Computed values

| crystal | space group | case | measured | functional | remark | result |
|---|---|---|---|---|---|---|
| Zr2Pt | Immm | - | - | DFT (r2SCAN) | - | ΔE_f -0.79 eV atom⁻¹ |
| LuScCu4O8 | I-4 | - | - | PBEsol+DMFT | - | largest paramagnetic-state d-shell local moment at long times 0.328 Bohr magnetons; maximum instantaneous local moment of a d shell 0.861 Bohr magnetons; quasiparticle mass enhancement 1/Z 2.046 |
| SrZrPd2 | P4/mmm | -1.5% biaxial strain in (001), no Poisson relaxation | - | rSCAN | - | density of electronic states g(E) within roughly 0.2 eV on either side of the Fermi level 0.625 states/eV per atom |
| Sc6Zn2CO | Fm-3m | - | - | hybrid DFT (HSE06) | - | calculated energy gap 0.00 eV |
| Al3AsSb2 | P3m1 | -2.4% biaxial strain parallel to (0001) | - | DFT (PBEsol) | - | strain energy 12.70 meV atom⁻¹; average in-plane stress (σ_xx + σ_yy)/2 (tensile > 0) -3.189 GPa |
| ZnAlSbTe | R3m | - | - | LAK | doubtful: it includes the strain energy of another functional's geometry | ΔE_f -0.41 eV atom⁻¹ |
| Y4SeS3Cl4 | Fmm2 | - | - | MACE-MPA-0+D3(BJ) (machine-learned potential) | - | volume per atom 26.7 Å^3/atom |
| MgCdZn2Se4 | Pmm2 | - | - | DFT (r2SCAN) | - | hole eff. mass (directional harmonic avg.) 0.383 m_0 |
| B6Si | R-3m | - | B6Si (Pm-3m): volume = 10.06 Å³/atom (diffraction) | vdW-DF-C09 | - | volume per atom 9.4 Å^3/atom |
| Ba2AgAuAs2 | P-6m2 | - | - | PET-OMat-S (machine-learned potential) | - | ΔE_f -0.86 eV atom⁻¹ |
| Ca5MgSSe5 | Cm | - | - | hybrid DFT (HSE06) | - | calculated energy gap 3.16 eV |
| CdIn2Te2Se2 | C2 | - | - | PET-OMat-S (machine-learned potential) | without LO-TO splitting | highest-frequency Γ mode without LO–TO splitting 186 cm^-1 |
| AlGaSb2O8 | P2 | +1% biaxial strain parallel to (001) | - | hybrid DFT (HSE06) | - | calculated direct band gap 3.616 eV |
| RbAsH | P-1 | - | - | DFT (LDA) | - | calculated energy gap 0.00 eV |
| Ni2CuGa | I4/mmm | - | - | DFT (PBEsol) | without LO-TO splitting | highest-frequency Γ mode without LO–TO splitting 277 cm^-1 |
| HfRh2Pt | P4/mmm | on the lattice of HfRh2Ni | - | DFT (r2SCAN) | - | lowest zone-centre optic mode frequency (negative when imaginary) 144.3 cm^-1 |